Computed values

* Sr2YSnO6 (#14): DFT (r2SCAN) net magnetization 0.10 μB per atom
* La2IrSn2 (#12): DFT (r2SCAN) DOS(EF) (with SOC) 0.46 per eV per atom
* Fr3Ge2Cl7 (#139): r²SCAN+rVV10 mn* parallel to the (001) plane 0.21 m_0, conduction-band effective mass along c 13 m_0
* CaPu(PO4)2 (C2/m): DFT (r2SCAN) net magnetization 0.33 μB per atom
* TiMoSn (#139): DFT (r2SCAN) net magnetization 0.00 μB per atom
* Rb2Mg3Cl8 (#12): r²SCAN+rVV10 mean atomic volume 27.5 Å³/atom
* RaSrZrSnO6 (#216): DFT (r2SCAN) effective mass of electrons 0.47 m_0
* Ti3Ir2Au (#123): DFT (r2SCAN) occupation n_3d per Ti atom 2.8, occupied Ti 3d band centre relative to EF -2.49 eV, occupation n_5d per Ir atom 7.9, occupied Ir 5d band centre relative to EF -3.75 eV, occupation n_5d per Au atom 9.6, occupied Au 5d band centre relative to EF -5.28 eV
* SrPdN (#131): DFT (r2SCAN) real part of the dielectric function at 633 nm 1.7, imaginary relative permittivity (2nk) at 633 nm 3.6
* half-Heusler LiMgP (#216): DFT (r2SCAN) formation energy relative to the convex hull 0.0 meV per atom, cohesive energy Ec 3.13 eV atom⁻¹, volumetric mass density 1.92 g/cc
* NaBaCe2(CO3)4F (#194): r²SCAN+U average volume of sodium atoms by Bader partitioning 8.0 Å3, average volume of barium atoms by Bader partitioning 24.5 Å3, average volume of cerium atoms by Bader partitioning 16.7 Å3, average volume of carbon atoms by Bader partitioning 3.1 Å3, average volume of oxygen atoms by Bader partitioning 13.8 Å3, average volume of fluorine atoms by Bader partitioning 14.8 Å3
* copper aluminum diselenide (CuAlSe2) (#84): r²SCAN+rVV10 mean atomic volume 25.0 Å³/atom; vs lab value: CuAlSe2 (I-42d): volume 21.54 Å³/atom (diffraction)
* La3Ni2Cu3 (Cmcm): DFT (r2SCAN) occupation n_5d per La atom 2.3, occupied La 5d band centre relative to EF -2.17 eV, occupation n_4f per La atom 0.2, occupied La 4f band centre relative to EF -1.81 eV, occupation n_3d per Ni atom 8.9, occupied Ni 3d band centre relative to EF -1.67 eV
* Rb2Mn(SO4)F3 (P21/c): r²SCAN+U electron effective mass mn* (density of states) 16 m_0, effective density of states at the conduction band edge at 300 K 1.7e+21 cm⁻³, separation between the lowest conduction band and the next one of the same spin 0.00 eV, hole effective mass 8.4 m_0, hole DOS effective mass 7.3 m_0, effective density of states at the valence band edge at 300 K 5e+20 cm⁻³
* LaCu3Te3 (#148): r²SCAN+rVV10 shifted to the HSE06 gap refractive index at 589 nm (E ⊥ c) 4.53, refractive index at 589 nm for light polarized along c 4.94
* RbNaReBr6 (P-31c): r²SCAN+rVV10 shifted to the HSE06 gap refractive index at 589 nm (E ⊥ c) 1.92, refractive index at 589 nm for light polarized along c 1.91
* RbAs2S4 (#2): r²SCAN with spin–orbit coupling SOC-corrected r2SCAN band gap 1.89 eV
* MnCo2ZnN (P4/mmm): DFT (r2SCAN) saturation magnetization 1.26 T, spin polarization at EF -51 %
* BaGeOF4 (#57): hybrid DFT (HSE06) calculated smallest direct gap 6.28 eV, calculated band gap with SOC 6.28 eV
* Co2AlGe2 (#164): DFT (r2SCAN) occupation n_4p per Ge atom 2.8, occupied Ge 4p band centre relative to EF -4.50 eV
* Ca2Pd2Ga (#15): DFT (r2SCAN) compression modulus 68 GPa
* KCrMo2O8 (P-3m1): r²SCAN+U occupation n_2p per O atom 4.8, DOS-weighted average of E − E_VBM over occupied O 2p states -2.87 eV
* Mn2Ni3As (#166): DFT (r2SCAN) interband contribution to ε2 at 0.5 eV 48, interband contribution to ε2 at 0.75 eV 30, interband contribution to ε2 at 1 eV 25, interband contribution to ε2 at 1.25 eV 31, interband contribution to ε2 at 1.5 eV 28, interband contribution to ε2 at 2 eV 20
* AgMgGe2O6 (#15): DFT (r2SCAN) (remark: elastically unstable) elastic modulus c46 23.2 GPa